First-principles data

When orthorhombic Pb4SSeTe2 (space group Pmm2, #25) ((010) biaxial strain, ε = -0.8%) is calculated with mBJ+SOC, the calculated smallest direct gap is 0.308 eV.

When cubic MoRuSi (space group F-43m, #216) is calculated with DFT-LDA, the energy of formation is -0.24 eV per atom.

When tetragonal Si2As2O (space group I4/mmm, #139) is calculated with DFT (PBE), the energy of formation is -0.56 eV per atom.

When trigonal ordered MoSe0.25Te1.75 (space group P3m1, #156) (uniaxial strain ∥ [1-100]: -1%) is calculated with DFT (PBEsol), the hole mass (harmonic mean over directions) is 1.693 m_e.

When ScPb2TaO6 (space group Amm2) is calculated with DFT (PBEsol) (remark: doubtful), the mean electron mass is 0.87 electron masses.

When Al4Sb3As (space group Amm2) (+1.6% biaxial strain in the (001) plane) is calculated with hybrid DFT (HSE06), the calculated smallest direct gap is 0.844 eV.

We ran PBE+U on monoclinic LuFe4B3O10 (space group Cm, #8) and found that its largest spin moment on one atom is 3.760 μB.

When Ca2TiCrO6 (space group P4/mmm) (at 8 GPa) is calculated with DFT (PBE), the density of states within about 0.2 eV of the Fermi level is 0.296 states/eV per atom, the spin polarisation near the Fermi level is 97.17 % and the largest spin moment on one atom is 1.791 μB.

We ran LAK on hexagonal Pd6ZnBBi (space group P-6, #174) and found that its calculated band gap is 0.00 eV.

When cubic Ag2S (space group Pn-3m, #224) is calculated with CHGNet 0.3.0 (machine-learned potential) (remark: without LO-TO splitting), the top optical phonon is 283 cm⁻¹.

When orthorhombic Li4AlTaO6 (space group Amm2, #38) ((100) biaxial strain, ε = +3%) is calculated with DFT (PBEsol), the mean electron mass is 1.50 electron masses.

When TiCrN2 (space group P4/mmm) (-1.2% biaxial strain in the (110) plane) is calculated with DFT (PBEsol), the density of states within about 0.2 eV of the Fermi level is 0.418 states/eV per atom, the mean Fermi velocity is 4.745 10⁵ m/s, the spin polarisation near the Fermi level is 10.02 %, the largest spin moment on one atom is 1.977 μB, the energy relative to the unstrained cell is 5.818 meV/atom and the mean in-plane stress, positive in tension is -8.822 GPa.

When tetragonal Zr4CoAu (space group I422, #97) is calculated with DFT (PBEsol), the density of states within about 0.2 eV of the Fermi level is 1.240 states/eV per atom.

We ran DFT-LDA on rock salt TiN (uniaxial strain ∥ [110]: +0.75%) and found that its volume is 9.1 Å³ per atom. When unstrained TiN (Fm-3m) is measured, the volume is 9.49 Å³/atom (diffraction).

We ran PBEsol+D3(BJ) on rhombohedral CsGeBr3 (space group R3m) (remark: doubtful: this method may have relaxed the cell to another structure than the given one) and found that its elastic constant C44 is 22.99 GPa, its Poisson's ratio (Hill average) is 0.263, its longitudinal speed of sound in a polycrystal is 3.328 km/s, its transverse speed of sound in a polycrystal is 1.888 km/s and its elastic Debye temperature is 198.4 K.

When MnP-type NiSi (space group Pnma) (+1% biaxial strain in the (001) plane) is calculated with MACE-MPA-0 (machine-learned potential), the volume is 12.2 Å³ per atom. Experiment gives unstrained NiSi (Pnma) a volume of 12.10 Å³/atom (diffraction).